Formula, Symmetry, Case, expt., Theory, Remark, Result
NbZr3Se6Te2, "P3m1, No. 156", -, -, r²SCAN+D3(BJ), -, calculated bandgap energy 0.0 eV
SbSeO, "I4/mmm, No. 139", -, -, PBEsol, -, atomic volume 19 Å^3/atom
Ir3Fe3Ni, "Cmcm, No. 63", -, -, r²SCAN, doubtful, atomic volume 13 Å^3/atom
Ag2SbGaSe4, "Aem2, No. 39", -, -, SevenNet-l3i5 (machine-learned potential), -, atomic volume 29 Å^3/atom
InAl2Sb3, Imm2, -, -, PET-OMat-S (machine-learned potential), -, atomic volume 32 Å^3/atom
ScCa2TaO6, "Fm-3m, No. 225", on the lattice of ScPb2TaO6, -, HSE06+BSE, -, lowest direct exciton binding energy 0.478 eV; 589 nm refractive index with excitonic contributions included 2.223
K2Ga2As3, "P21/c, No. 14", +0.75% uniaxial strain along [100], -, LDA, -, conduction-band effective mass 0.13 m_0
AgCuZnSnSe4, C2, C2 order, -, vdW-DF3-opt1, doubtful: it includes the strain energy of another functional's geometry, E_form -0.3 eV atom⁻¹
V4Fe7RhSi4, "P-43m, No. 215", -, -, LDA, doubtful: it includes the strain energy of another functional's geometry, E_form -0.6 eV atom⁻¹
NbWMoSe6, Cm, -3% biaxial strain in the (010) plane, -, r²SCAN+D3(BJ), -, maximum first-shell bond length around molybdenum 2.530 angstrom; out-of-plane strain normal to (010) 1.194 %
SrCu2S4, "I41/a, No. 88", -, -, MACE-MPA-0 (machine-learned potential), -, incompressibility 58 GPa
Co2Pt7, "Fmmm, No. 69", -, -, PET-OMat-S (machine-learned potential), -, incompressibility 215 GPa
GeBr4, "I-42m, No. 121", -, "GeBr4 (P21/c): volume = 34.68 Å³/atom (93 K, diffraction)", MACE-MPA-0+D3(BJ) (machine-learned potential), -, atomic volume 36 Å^3/atom
rock-salt InAs, Fm-3m, -, InAs (F-43m): volume = 27.79 Å³/atom (diffraction), r²SCAN-L, -, atomic volume 23 Å^3/atom
Ca2Au5Al2, "P4/mmm, No. 123", +1% biaxial strain in the (100) plane, -, r²SCAN, -, ΔE vs. the undeformed cell 1.538 meV atom⁻¹; mean in-plane stress σ∥ (positive = tensile) 0.971 GPa
Ir2In5, "C2/c, No. 15", -, -, r²SCAN, -, incompressibility 104 GPa
CaAt2, "P-3m1, No. 164", +2% biaxial strain in the (0001) plane, -, r²SCAN+rVV10, -, orientationally averaged effective hole mass (harmonic average) 0.521 m_0; ΔE vs. the undeformed cell 3.103 meV atom⁻¹; mean in-plane stress σ∥ (positive = tensile) 0.618 GPa
Mo2O2ICl7, "P1, No. 1", +1.5% biaxial strain in the (100) plane, -, r²SCAN+rVV10, doubtful, orientationally averaged effective hole mass (harmonic average) 3.649 m_0
CaZrSe3, "Pnma, No. 62", on the lattice of SrZrSe3, -, LDA, -, calculated minimum vertical band gap 0.433 eV
VO2, "Fm-3m, No. 225", on the lattice of WO2, -, PBEsol+DMFT, -, largest long-lived d-shell local moment in the paramagnetic state 1.042 μB; largest unscreened (instantaneous) d-shell local moment 1.569 μB
Ta2IrAl5, "C2/m, No. 12", +1.2% uniaxial strain along [010], -, HSE06, -, calculated bandgap energy 0.0 eV
Co2AgCu2In, "P-6m2, No. 187", -, -, r²SCAN, -, power reflection coefficient at 589 nm 58.40 %; real refractive index (589 nm) 1.984; k at 589 nm 3.189; real refractive index (193 nm) 1.243; k at 193 nm 1.896
Ti4O5, "I4/m, No. 87", +2% biaxial strain in the (100) plane, -, HSE06, -, calculated bandgap energy 0.0 eV
C6H6BrN, "P21/m, No. 11", -, -, r²SCAN+rVV10, -, calculated minimum vertical band gap 4.005 eV